Mg3ZnS4 (space group P-43m) | PBEsol | ε(0) 7
SrAg$_2$GaAl (space group Imm2) | PET-OMAD-S (machine-learned potential) (remark: doubtful: it relaxed to a cell whose proportions differ from the given one's by over 8%) | V/N 21 Å^3/atom
YGaAl3N5 (space group Imm2), +1% biaxial strain in the (100) plane | r2SCAN | frequency of the lowest Γ-point optical mode (negative values denote imaginary frequencies) 86.94 1/cm | average electronic part of the relative permittivity 5.193 | long-wavelength refractive index n$_∞$ averaged over polarisation directions 2.279
PtGe2 (space group Fm-3m) | r2SCAN | frequency of the lowest Γ-point optical mode (negative values denote imaginary frequencies) 162.4 1/cm | electron mean free path λ (300 K) 6.495 nm
GaAlBiSb (space group Cc) | r2SCAN | V/N 31 Å^3/atom
Rb$_2$TeS$_2$ (space group Cmc2$_1$) | PBEsol | direction-averaged hole mass m$_h$ (harmonic mean) 0.707 m_0 | arithmetic mean of the Voigt and Reuss shear moduli 11.55 GPa | Hill-averaged Young's modulus 28.77 GPa | Poisson's ratio (Voigt–Reuss–Hill average) 0.246 | longitudinal sound velocity v$_l$ (polycrystalline) 2.956 km/s
GaAl$_5$P$_6$ (space group P-4m2), at 3 GPa | GW (G0W0 from HSE06) | computed bandgap energy 2.4 eV
BeCuAgGeSe$_4$ (space group I-4) | r2SCAN+rVV10 | ΔE$_f$ -0.4 eV/atom
Ca$_2$MgCdO$_4$ (space group Cmmm) | SG4 | speed of sound (shear waves, polycrystal) 4.059 km/s | elastic Debye temperature θ$_D$ 578.9 K
Sr$_2$AlAsO$_6$ (space group Fm-3m), +2% uniaxial strain along [111], other dimensions held | PBEsol | frequency of the lowest Γ-point optical mode (negative values denote imaginary frequencies) 71.97 1/cm
niobium diphosphide (space group C2/m), +2.4% uniaxial strain along [010] | r2SCAN | V/N 16 Å^3/atom
Ga$_4$AlSb$_5$ (space group I-4) | HSE06 (remark: without LO-TO splitting) | maximum zone-center phonon frequency (no LO-TO splitting) 309 1/cm
Ga$_5$PAs$_2$Sb$_2$ (space group Imm2) | PBEsol | ΔE$_f$ -0.2 eV/atom
LuCu$_4$Au (space group F-43m) | MACE-MPA-0 (machine-learned potential) (remark: without LO-TO splitting) | maximum zone-center phonon frequency (no LO-TO splitting) 258 1/cm
LaTiAu$_2$Zn (space group I-4m2) | SevenNet-l3i5 (machine-learned potential) | arithmetic mean of the Voigt and Reuss shear moduli 18.04 GPa | Hill-averaged Young's modulus 50.45 GPa | stiffness matrix element C11 93.52 GPa | stiffness matrix element C12 78.07 GPa | stiffness matrix element C13 71.50 GPa | stiffness matrix element C33 121.1 GPa
Ba$_2$In (space group I4/mcm) | PET-MAD-S 1.6 (machine-learned potential) (remark: without LO-TO splitting) | maximum zone-center phonon frequency (no LO-TO splitting) 87 1/cm
AgAuIn2Te4 (space group Fmm2) | PBEsol | electron effective mass 0.20 m_0
Ti$_3$Ni$_2$Ga (space group P4/mmm) | PBEsol | V/N 14 Å^3/atom
BaIn$_4$Bi$_2$ (space group C2/m) | PBEsol | a 11.48 Å | cell parameter along the b axis 4.553 Å | lattice parameter c 8.282 Å | density ρ 8.001 g/cc | mean distance to the closest neighbouring atom 3.151 Å | angle β between the conventional lattice vectors a and c 103.3 degrees
Li$_3$AuCl$_4$ (space group R3m) | HSE06 | frequency of the lowest Γ-point optical mode (negative values denote imaginary frequencies) -57.27 1/cm
YSc$_2$AlN$_4$ (space group R-3m), -0.8% biaxial strain in the (10-10) plane | r2SCAN | frequency of the lowest Γ-point optical mode (negative values denote imaginary frequencies) 138.0 1/cm
Rh$_3$Ir (space group Pm-3m) | HSE06 | V/N 14 Å^3/atom
AlScN$_2$ (space group P-4m2) | HSE06 | computed E$_g$ (direct) 4.256 eV
Cs$_2$SbF$_5$ (space group Cmcm) | GW (G0W0 from r2SCAN) | computed bandgap energy 7.8 eV
Zn$_3$WN$_4$ (space group I-42m) | HSE06 | ΔE$_f$ -0.3 eV/atom
ZrSeS4 (space group P2/m) | rVV10 | incompressibility 37 GPa
Hf2Ge (space group I4/mcm), +1% uniaxial strain along [110], other dimensions held | HSE06 | average DOS within approximately ±0.2 eV of the Fermi level 0.340 states/eV per atom | strain-induced change in total energy 1.441 meV/atom | uniaxial stress (+ tensile, − compressive) 2.487 GPa
HfW3S6Te2 (space group P3m1) | r2SCAN+D3(BJ) (remark: without LO-TO splitting) | maximum zone-center phonon frequency (no LO-TO splitting) 412 1/cm
CrIr3 (space group Pm-3m), +3% uniaxial strain along [111], other dimensions held | SCAN | average DOS within approximately ±0.2 eV of the Fermi level 0.696 states/eV per atom | ⟨v$_F$⟩ 5.677 10⁵ m/s | spin polarization around the Fermi energy 38.43 % | highest spin moment of any atom 2.429 μ_B
SrBiSbSnO$_6$ (space group R3) | PBEsol (remark: doubtful) | lattice parameter c 15.19 Å | mean Bi–neighbor distance (6 nearest neighbors) 2.441 Å
LiGaS2 (space group I-42d) | PET-MAD-S 1.6+D3(BJ) (machine-learned potential) | V/N 20 Å^3/atom [measured: LiGaS2 (Pna21): volume 20.01 Å³/atom (diffraction)]
Sn$_4$S$_2$SeTe (space group C2/m) | TM (remark: doubtful: it includes the strain energy of another functional's geometry) | ΔE$_f$ -0.4 eV/atom